First-principles data

- CNH6F (space group R3m): DFT-LDA calculated lowest direct band-gap energy E_dir 6.357 eV
- ordered Zr0.5Ti0.5O2 (100) (space group Pmn21), 7.8 Å slab: vdW-DF-C09 calculated lowest direct band-gap energy E_dir 3.803 eV; vs observed: bulk Zr0.5Ti0.5O2 (alloy, Pbcn): band gap = 3.65 eV (diffuse reflectance at room temperature)
- zirconium germanate, (001) slab, roughly 10 Å in thickness, outermost O sites occupied by S: PBE0@PBE calculated lowest direct band-gap energy E_dir 3.534 eV
- GeSb2Se2Te2 (space group R3m): r2SCANh calculated lowest direct band-gap energy E_dir 0.602 eV
- W2MoSi6 (space group C222): HSE03 calculated lowest direct band-gap energy E_dir 0.855 eV
- RbAuO2 (space group Cmcm), (100) surface, 7.1 Å film: DFT (PBE) calculated lowest direct band-gap energy E_dir 1.047 eV
- ordered Ga0.2Al0.8Sb (space group Imm2): HSE06@PBE calculated lowest direct band-gap energy E_dir 1.697 eV; vs observed: Ga0.2Al0.8Sb (alloy, F-43m): band gap = 1.49 eV (300 K, cast ingot, p-type 8.6e17 to 2.8e18 cm-3, optical)
- ordered Ga0.5Al0.5As (11-20) (space group R3m), 6.0 Å slab: r2SCAN meta-GGA calculated lowest direct band-gap energy E_dir 0.730 eV
- AlN, (110) film, about 11 Å thick, with Ga for the outermost Al: HSE06@PBE calculated lowest direct band-gap energy E_dir 3.885 eV
- ordered Ga0.75Al0.25N (010) (space group Cm), 6.3 Å slab: HSE06@PBE calculated lowest direct band-gap energy E_dir 3.332 eV; vs observed: Ga0.75Al0.25N (alloy, P63mc): band gap = 3.95 eV (film, 106 nm, 300 K, spectroscopic ellipsometry)
- scheelite-type yttrium arsenate (001), 11.1 Å slab: WC calculated lowest direct band-gap energy E_dir 3.895 eV
- lithium tellurite (space group C2/c): PBE+D3 calculated lowest direct band-gap energy E_dir 3.541 eV